LaNiGaSi [Cmcm] was studied in HSE (remark: without LO-TO splitting), where its highest phonon wavenumber at q = 0 (without LO–TO splitting) equals 326 1/cm.

Within PBEsol+D3(BJ), In3Al3P2As4 [P3m1] (+0.75% biaxial strain in the (0001) plane) is found to have an orientationally averaged effective hole mass (harmonic average) of 0.161 m_e.

LiCd<sub>2</sub>GaSe<sub>4</sub> [I-4] was studied in MACE-MPA-0 (machine-learned potential), where its lowest optical-branch frequency at the BZ center (negative for an imaginary mode) equals 48.76 1/cm.

GeH<sub>3</sub>Cl [Cmc2<sub>1</sub>] (1 GPa) was studied in r2SCAN+D3(BJ), where its volume equals 14 Å3/atom.

SrNb<sub>2</sub>O<sub>6</sub> [P-31m] ((0001) biaxial strain, ε = -0.8%) was studied in DD-r2SCANH, where its computed energy gap equals 6.3 eV. When unstrained SrNb2O6 (P21/c) is measured, the band gap is 4.18 eV (powder, UV-vis diffuse reflectance absorption edge).

InGaAl8As4Sb6 [#6] was studied in WC (remark: doubtful: the gap is so narrow that the bands may be crossed or inverted), where its computed energy gap equals 0.0 eV.

Within r²SCAN, antipolar orthorhombic ZrO<sub>2</sub> is found to have a maximum distance from Zr to its first-shell neighbors of 2.233 angstrom.

HfTiVTa2C5 [#6] ((001) in-plane biaxial strain of +2.4%) was studied in WC, where its N(E) within ~0.4 eV of E<sub>F</sub> equals 0.337 states/eV per atom.